BaSrMg (Imma), on the lattice of BaCaMg by LAK -> density of states N(E) averaged over approximately EF ± 0.2 eV 1.354 states/eV per atom
TaWMo₂ (C2/m) by SevenNet-0 (machine-learned potential) -> shear modulus (VRH average) 46.38 GPa, Hill-averaged Young's modulus 131.4 GPa, Poisson's ratio (Voigt–Reuss–Hill average) 0.416, aggregate compressional wave velocity VP 4.809 km/s, vt (polycrystal) 1.822 km/s, ΘD (elastic) 241.6 K
CoAu₂CuSn₂ (Immm), +1.5% uniaxial deformation along [100], cell otherwise fixed by HSE06 (remark: not the ground state) -> net magnetic moment μ 0.32 Bohr magnetons per atom
MgV₂Te₄ (C2/m) by MACE-MPA-0 (machine-learned potential) (remark: without LO-TO splitting) -> ω_max(Γ) 231 cm-1
CaPbSSe (R3m) by LDA -> volume 24.8 Å³/atom
SrCo₂CuO₄ (P4/mmm) by r²SCAN -> net magnetic moment μ 0.81 Bohr magnetons per atom
CuAu₂AgIn (P3m1) by HSE06 -> calculated band gap Eg 0.00 eV
S (Cmcm), 2 GPa by rVV10 -> calculated band gap Eg 0.68 eV [experiment: S (native sulfur, Fddd) at ambient pressure: band gap = 2.6 eV (approximate)]
LaZrSbO₆ (P312) by PBEsol -> ΔHf -2.73 eV per atom
ordered CuGaTe₀.₅Se₁.₅ (C2) by PBEsol -> compression modulus 66 GPa
alpha-cristobalite GeO₂, uniaxial strain ε = +2.25% along [100] by PET-OMAD-S (machine-learned potential) -> volume 15.1 Å³/atom [experiment: unstrained GeO2 (P42/mnm): volume = 9.20 Å³/atom (diffraction)]
Mo₂RuIr₅Al₄ (I4/mmm), uniaxial strain ε = +0.8% along [100] by PET-MAD-S 1.6 (machine-learned potential) -> volume 14.0 Å³/atom
LaZrTaO6 (P-31c) by r2SCAN+D3(BJ)-ATM (remark: doubtful) -> direction-averaged hole mass mh (harmonic mean) 1.928 mₑ
hexagonal Ni₃Sn, (0001) biaxial strain, ε = -0.8% by HSE06 -> density of states N(E) averaged over approximately EF ± 0.2 eV 0.313 states/eV per atom, elastic strain energy 1.790 meV per atom, mean biaxial stress (tension positive) -2.946 GPa
KNa₂ZnH₅ (Immm), (001) biaxial strain, ε = -1.5% by r²SCAN -> calculated band gap Eg 1.31 eV
magnesiocoulsonite (MgV₂O₄), (001) biaxial strain, ε = +3% by r²SCAN (remark: not the ground state) -> mass density 4.269 g cm⁻³, average nearest-neighbor distance 1.979 Å, minimum first-shell distance around Mg 1.971 Å, maximum distance from Mg to its first-shell neighbors 1.971 Å, relative change in the (001) interplanar spacing -5.565 % [experiment: unstrained MgV2O4 (spinel, Fd-3m): density = 4.246 g/cm³ (X-ray density)]
RhZn (Pm-3m) by r²SCAN -> density of states N(E) averaged over approximately EF ± 0.2 eV 0.579 states/eV per atom, average Fermi velocity 6.074 10⁵ m/s, orientationally averaged unscreened plasma frequency 7.294 eV, orientation-averaged ρλ product 7.341 10⁻¹⁶ Ω m²
IrSbP (P2₁/c), (001) biaxial strain, ε = -1.5% by r²SCAN -> lowest zone-centre optic mode frequency (negative when imaginary) 102.7 cm-1
Ta2Nb2As5P3 (P1) by SevenNet-0 (machine-learned potential) -> compression modulus 136 GPa
Ca₂PdH₄ (I4/mmm) by WC -> calculated smallest direct gap 0.678 eV
Mg₂Y (P6/mmm) by PBEsol -> ΔHf -0.07 eV per atom [experiment: Mg2Y (P63/mmc): formation enthalpy = -42.61 kJ/mol (calorimetry)]
Ga₃AlPBi₃ (Amm2) by r²SCAN -> ΔHf -0.04 eV per atom
MgTiCuZn (F-43m) by r²SCAN -> volume 15.1 Å³/atom
polar orthorhombic HfO₂ (Pca2₁), uniaxial strain ε = -1% along [010] by vdW-DF -> volume 11.6 Å³/atom [experiment: unstrained HfO2 (P21/c): volume = 11.53 Å³/atom (diffraction)]
SrCO₃ (R3m) by MACE-MPA-0 (machine-learned potential) -> volume 13.7 Å³/atom [experiment: SrCO3 (Pnma): volume = 12.76 Å³/atom (diffraction)]
ordered AlP₀.₅As₀.₅ (P2₁/m) by GW (G0W0@PBEsol) -> calculated band gap Eg 0.84 eV
La₆InAgZn₄ (I4/mmm) by MACE-MPA-0 (machine-learned potential) -> ΔHf -0.35 eV per atom
SrMg5P4 (P-3m1) by optB88-vdW (remark: without LO-TO splitting) -> ω_max(Γ) 350 cm-1
LiSc₂NbO₆ (R3), (0001) biaxial strain, ε = +4.5% by PBEsol0+SOC -> calculated band gap Eg 5.94 eV
WAgPtNi (I4̄m2), at the lattice parameters of WRhPtNi by LDA -> density of states N(E) averaged over approximately EF ± 0.2 eV 0.870 states/eV per atom, average Fermi velocity 2.535 10⁵ m/s, maximum atom-resolved spin moment 0.000 μB
Nb₂Pd (P4/nmm) by vdW-DF-cx -> calculated band gap Eg 0.00 eV
Pb₄GeS₃Se₂ (I4mm), at the lattice parameters of Pb₄SnS₃Se₂ by HSE06 -> calculated band gap Eg 1.03 eV